Simulation summary

[HSE06 hybrid DFT] CuSO4 (Pnma): calculated bandgap = 3.77 eV
[r²SCAN, corrected for spin-orbit coupling] O1 S1 Th1 (P4/nmm, tetragonal): ΔE_f = -3.36 eV per atom
[r²SCAN+rVV10] hcp Mg (P63/mmc): elastic stiffness constant C33 = 76.6 GPa, elastic stiffness constant C44 = 23.0 GPa, elastic stiffness constant C66 = 19.9 GPa [experiment: C33 61.64 GPa (single crystal, 298 K, adiabatic, ultrasonic pulse), C44 17 GPa (hexagonal, single crystal, 298 K, adiabatic), C66 16.8 GPa ((C11-C12)/2 from experimental constants quoted from the AIP Handbook)]
[PBE+D3] Te1 Zn1 (F-43m, cubic) (remark: of the electrons alone, at long wavelengths): real part of the refractive index = 2.98, birefringence = 0.000 [experiment: refractive index 2.7 (zincblende, 300 K)]